ordered In<sub>0.25</sub>Ga<sub>0.75</sub>P in Pm by PET-OMat-S (machine-learned potential) (remark: without LO-TO splitting) -> highest-frequency Γ mode without LO–TO splitting 365 cm-1
AsCd<sub>2</sub>I in I-42d, external pressure of 2 GPa by r2SCAN (remark: without LO-TO splitting) -> highest-frequency Γ mode without LO–TO splitting 259 cm-1
D022 Pd<sub>3</sub>Ta, +3% biaxial strain parallel to (001), zero out-of-plane strain by EAM (force field) (remark: without LO-TO splitting) -> highest-frequency Γ mode without LO–TO splitting 160 cm-1
CSi in Imm2 by r2SCAN (remark: without LO-TO splitting) -> highest-frequency Γ mode without LO–TO splitting 885 cm-1 [experiment: CSi (3-layer polytype, F-43m): highest zone-centre phonon 795 cm⁻¹ (Raman)]
TaSe2 in R-3m, +3% biaxial strain in the (0001) plane, other dimensions held by HSE06+D3(BJ) (remark: without LO-TO splitting) -> highest-frequency Γ mode without LO–TO splitting 273 cm-1
Cd<sub>2</sub>Te<sub>3</sub>Zn in P3m1, ε<sub>biax</sub> = +0.5% in the (0001) plane by Stillinger-Weber (force field) (remark: without LO-TO splitting) -> highest-frequency Γ mode without LO–TO splitting 261 cm-1
Al<sub>4</sub>AsTe<sub>3</sub> in I4/mmm by SevenNet-0 (machine-learned potential) (remark: without LO-TO splitting) -> highest-frequency Γ mode without LO–TO splitting 199 cm-1
AlHg<sub>3</sub>La in I4mm, +1% biaxial strain parallel to (001), zero out-of-plane strain by PBEsol (remark: without LO-TO splitting) -> highest-frequency Γ mode without LO–TO splitting 298 cm-1
C<sub>2</sub>O<sub>6</sub>SrZn in R-3, +1.5% biaxial strain parallel to (10-10), zero out-of-plane strain by r2SCAN (remark: without LO-TO splitting) -> highest-frequency Γ mode without LO–TO splitting 1408 cm-1
Ba<sub>4</sub>InZn in P4/mmm by PET-MAD-S 1.6 (machine-learned potential) (remark: without LO-TO splitting) -> highest-frequency Γ mode without LO–TO splitting 96 cm-1
MoNNb in P4/nmm by HSE06 (remark: without LO-TO splitting) -> highest-frequency Γ mode without LO–TO splitting 608 cm-1
HfTe<sub>2</sub> in P-3m1, external pressure of 1 GPa by r²SCAN+D3(BJ) (remark: without LO-TO splitting) -> highest-frequency Γ mode without LO–TO splitting 186 cm-1